| Crystal | Symmetry | System | Method | Remark | Theoretical band gap Eg [eV] | lab value |
|---|---|---|---|---|---|---|
| O4Rb3Rh | I4/mmm | -3% strain along the [100] axis, no transverse cell relaxation | HSE06 | - | 1.09 | - |
| Pt2Si2U | I4/mmm | - | HSE12 | - | 0.00 | Pt2Si2U (P4/nmm): band gap 0 eV (a metal, no gap) |
| Tl2Te5 | Cmc21 | - | r²SCAN+rVV10 | doubtful: the gap is so narrow that the bands may be crossed or inverted | 0.09 | - |
| Pd2Si3 | P-4c2 | - | LAK | - | 0.00 | - |
| Al2B6Mg | P6/mmm | - | SG4 | - | 0.00 | - |
| Cs2F6Sn | Fm-3m | - | GW (G0W0 from r²SCAN) | - | 10.14 | - |
| FePdSe4 | R-3 | - | HISS | - | 0.00 | - |
| BiGa2O5 | C2/c | - | HSE06 | - | 0.00 | - |
| BiS3Sc | R3c | +1% (0001) biaxial strain | B3LYP | - | 2.91 | - |
| Cd5Hg2Te7 | R3m | +3% biaxial strain in the (0001) plane | HLE16 | - | 0.57 | - |
| Eu2MgZnAl6 | C222 | +3% biaxial strain in the (100) plane | HSE06 | - | 0.00 | - |
| MnO2Pb2SSeZn | P3m1 | - | vdW-DF-cx | - | 0.32 | - |
| Ga2S3TeTl2 | Pm | - | revPBE0 | - | 1.39 | - |
| CrNi5 | P4/mmm | - | PBEsol+SOC | - | 0.00 | - |
| CrPd4W | P4/mmm | - | AM05 | not the ground state; doubtful | 0.00 | - |
| C17H10FN3O2 | P-1 | at 4.5 GPa | DD-r²SCANH | - | 3.76 | - |
| Ag5In2 | Cccm | - | LDA | - | 0.00 | - |
| CsLuCdS3 | Cmcm | - | PBEsol | - | 2.63 | - |
| Co2TiSi2 | I4/mmm | - | HSE06 | - | 0.00 | - |
| MnNi2Sc2 | Immm | - | BEEF-vdW | not the ground state | 0.00 | - |
| Al3As3Ga2P2 | Cm | - | LDA | - | 1.32 | - |
| Ge2Mo5Ru | P-4m2 | - | HSE06 | - | 0.00 | - |
| pre-perovskite O3PbTi | - | - | HSE06 | - | 3.48 | - |
| B3N2As | R32 | - | r²SCAN+rVV10 | - | 1.35 | - |